Computed values

Compound; Space group; System; Functional; Remark; Result; experimental value
MoSn3Se8; P3m1; on the lattice of MoSn3S8; rev-vdW-DF2; doubtful; density of electronic states g(E) within roughly 0.4 eV on either side of the Fermi level 0.299 states/eV per atom; -
C4N5Te3; P-1; -; r²SCAN+D3(BJ); -; density of electronic states g(E) within roughly 0.4 eV on either side of the Fermi level 0.191 states/eV per atom; -
Pd12AuPb3; P4/mmm; -; AM05; -; density of electronic states g(E) within roughly 0.4 eV on either side of the Fermi level 0.768 states/eV per atom; -
spinel Ni3Se4; -; +1.5% equibiaxial strain in (001); r2SCAN; -; "density of electronic states g(E) within roughly 0.4 eV on either side of the Fermi level 0.613 states/eV per atom; energy relative to the unstrained structure 3.847 meV per atom; average in-plane normal stress (+ tensile, − compressive) 2.235 GPa"; -
TaGaF3; Pm-3m; in the unit cell of VGaF3; PBEsol; doubtful: a missing or small moment may come from starting with too little spin, or none; density of electronic states g(E) within roughly 0.4 eV on either side of the Fermi level 0.905 states/eV per atom; -
Cu2ZnPbS4; Ama2; -; r2SCAN; -; density of electronic states g(E) within roughly 0.4 eV on either side of the Fermi level 0.435 states/eV per atom; -
Fe2Pd7; Fmmm; opposite spins on successive (010) layers; r2SCAN; -; "density of electronic states g(E) within roughly 0.4 eV on either side of the Fermi level 0.773 states/eV per atom; largest on-site spin moment 3.432 Bohr magnetons"; -
HfSnTe4; P-3m1; -; r2SCAN; -; density of electronic states g(E) within roughly 0.4 eV on either side of the Fermi level 0.272 states/eV per atom; -
Mn3Ir13; Amm2; -; TM; not the ground state; "density of electronic states g(E) within roughly 0.4 eV on either side of the Fermi level 0.949 states/eV per atom; spin polarisation near the Fermi level 13.04 %; largest on-site spin moment 3.023 Bohr magnetons"; -
Mg2GdPt9; R-3m; -; MS-B86bl; -; "density of electronic states g(E) within roughly 0.4 eV on either side of the Fermi level 0.626 states/eV per atom; spin polarisation near the Fermi level 0.80 %; largest on-site spin moment 6.837 Bohr magnetons"; -
gamma-Ti3O5; C2/c; -1.2% uniaxial strain along [100]; GFN1-xTB (tight binding); -; "density of electronic states g(E) within roughly 0.4 eV on either side of the Fermi level 1.373 states/eV per atom; energy relative to the unstrained structure 0.688 meV per atom; uniaxial stress (+ tensile, − compressive) -2.007 GPa"; -
Fe2AlB2; Cmmm; 120° spin-spiral state; LDA; -; "density of electronic states g(E) within roughly 0.4 eV on either side of the Fermi level 0.740 states/eV per atom; largest on-site spin moment 0.682 Bohr magnetons; energy difference E − E(ferromagnetic start) 24.27 meV per Fe atom"; Fe2AlB2 (Cmmm): ordered moment = 1.3 μB (for Fe, at 8 K, by neutron diffraction, on a powder)
RuRh2In3; I4/mmm; I4/mmm ordering, 56% unlike pairs; PBEsol; doubtful: the average over energy may be far from the value at the Fermi level itself, and can even change the other way; density of electronic states g(E) within roughly 0.4 eV on either side of the Fermi level 0.346 states/eV per atom; -
Zr2Pt2Te3Se5; Pm; -; revTPSS; -; density of electronic states g(E) within roughly 0.4 eV on either side of the Fermi level 0.232 states/eV per atom; -
Cr5B3; I4/mcm; applied [001]–[100] shear of +3.38%; LDA; -; density of electronic states g(E) within roughly 0.4 eV on either side of the Fermi level 0.824 states/eV per atom; -
WMoRuCo5; C2; -; optPBE-vdW; -; density of electronic states g(E) within roughly 0.4 eV on either side of the Fermi level 0.918 states/eV per atom; -